Simulation summary

compound  symmetry  functional  result  observed
CaMnO₃  R-3  r²SCAN+U  largest spin moment within a sphere 2.64 μB  CaMnO3 (Pnma): ordered moment = 2.6 μB (for Mn)
Mn₂In₉  P2₁/c  r2SCAN meta-GGA  largest spin moment within a sphere 3.82 μB; mean spin splitting in the top 1 eV of filled states 0.075 eV; mean spin splitting in the bottom 1 eV of empty states 0.077 eV; largest spin polarisation of a current 14 %; best other order less best altermagnet 2.2 meV per magnetic atom  -
Li₂CoCrO₄  P2/m  r²SCAN+U  largest spin moment within a sphere 2.39 μB  -
Li₃Mn(HPO₄)(PO₄)  P2₁  r²SCAN+U  largest spin moment within a sphere 4.26 μB; mean spin splitting in the top 1 eV of filled states 0.010 eV; mean spin splitting in the bottom 1 eV of empty states 0.007 eV; best other order less best altermagnet 0.0 meV per magnetic atom  -
ZrTiSn  I4/mmm  r2SCAN meta-GGA  largest spin moment within a sphere 0.85 μB  -
Rb₃U₂NpTe₆  C2/m  r²SCAN+rVV10  largest spin moment within a sphere 3.86 μB  -
BaPd₂F₈  C2/m  r2SCAN meta-GGA  largest spin moment within a sphere 0.53 μB  -
BaNiRu2O8  C2/m  r²SCAN+U  largest spin moment within a sphere 1.58 μB  -
VCrPt₂  Cmmm  r2SCAN meta-GGA  largest spin moment within a sphere 2.94 μB  -
Ba₂BiCoO₆  I4/mmm  r²SCAN+U  largest spin moment within a sphere 2.86 μB  -
CrTiNbO₆  P4₂nm  r²SCAN+U  largest spin moment within a sphere 2.41 μB; best other order less best altermagnet -1.3 meV per magnetic atom  -
BaBiF6  R-3m  r2SCAN meta-GGA  largest spin moment within a sphere 0.13 μB  -
brezinaite (Cr₃S₄)  C2/m  r2SCAN meta-GGA  largest spin moment within a sphere 3.19 μB  ordered moment = 2.3 μB (monoclinic, for Cr, neutron diffraction)
BaAgPuO₅  C2/c  r²SCAN+U  largest spin moment within a sphere 1.16 μB; mean spin splitting in the top 1 eV of filled states 0.022 eV; mean spin splitting in the bottom 1 eV of empty states 0.023 eV; best other order less best altermagnet 0.1 meV per magnetic atom  -
LaFe  Fmmm  r²SCAN+rVV10  largest spin moment within a sphere 2.28 μB  -
FeNb₄S₈  P6₃/mmc  r2SCAN meta-GGA  largest spin moment within a sphere 3.50 μB; best other order less best altermagnet -2.7 meV per magnetic atom  -
MnCr2Se4  C2/m  r2SCAN meta-GGA  largest spin moment within a sphere 4.30 μB  -
RbBaZnF₆  Imma  r2SCAN meta-GGA  largest spin moment within a sphere 0.29 μB; mean spin splitting in the top 1 eV of filled states 0.004 eV; mean spin splitting in the bottom 1 eV of empty states 0.015 eV; best other order less best altermagnet 0.5 meV per magnetic atom  -
Ni₅As  C2/m  r2SCAN meta-GGA  largest spin moment within a sphere 0.53 μB  -
Ni2Pt9In  P4/mmm  r2SCAN meta-GGA  largest spin moment within a sphere 1.04 μB  -
Gd2H2Br3Cl  P3m1  r²SCAN+rVV10  largest spin moment within a sphere 6.85 μB  -
VSe₂  R3m  r²SCAN+rVV10  largest spin moment within a sphere 1.05 μB  -
La4FeOS6  Cm  r2SCAN meta-GGA  largest spin moment within a sphere 3.29 μB  -
Cu₃Zn₃Te₂O₁₂  I2₁3  r²SCAN+U  largest spin moment within a sphere 0.72 μB  -